When Bi4Al3GaO12 in P-1 is calculated with r2SCAN+rVV10, the direction-averaged hole mass mh (harmonic mean) is 1.725 mₑ. When L12 Pd3Sn in Pm-3m is calculated with HSE06, the maximum zone-centre vibrational frequency of the computational cell is 211.8 cm⁻¹. When B2NP in P-4m2 (biaxially strained by +1.2% in the (110) plane) is calculated with PET-OMat-S (machine-learned potential), the E(ε) − E(0) is 3.872 meV atom⁻¹ and the mean in-plane stress (negative in compression) is 5.950 GPa. We ran PBEsol on MgCd2O3 in P-3m1 and found that its incompressibility is 147 GPa. When RbLi2BN2 in I4/mmm is calculated with PBEsol, the elastic tensor component C13 is 29.16 GPa, the elastic tensor component C33 is 107.5 GPa, the elastic tensor component C44 is 25.78 GPa, the Poisson's ratio (Voigt–Reuss–Hill average) is 0.273, the speed of sound (longitudinal, polycrystalline) is 5.587 km/s and the transverse acoustic velocity vT in polycrystalline form is 3.120 km/s. When Y2Ag in I4/mcm is calculated with HSE06, the incompressibility is 52 GPa. When AgIr7 in P4/mmm is calculated with PBEsol, the volume is 14.4 Å3/atom. When PbBiO2Cl in Cmcm is calculated with r2SCAN+rVV10, the calculated minimum direct band gap is 2.511 eV. Measurements on PbBiO2Cl (Cmcm) find an optical gap of 2.45 eV (at an unstated temperature, by diffuse reflectance, on a powder). When Y2S3 in R-3c is calculated with GAM, the volume is 25.7 Å3/atom. As measured, Y2S3 (P21/m) has a volume of 23.57 Å³/atom (293 K, diffraction). We ran PBEsol on SrFe2Sb2 in P-3m1 (constrained to the SrMn2Sb2 lattice) (remark: without LO-TO splitting) and found that its highest Γ-point phonon frequency is 255 cm⁻¹. We ran GAM on Sc2Se2Te in Immm (remark: without LO-TO splitting) and found that its highest Γ-point phonon frequency is 227 cm⁻¹. We ran HSE06 on Ti2GeN in R-3m and found that its incompressibility is 179 GPa.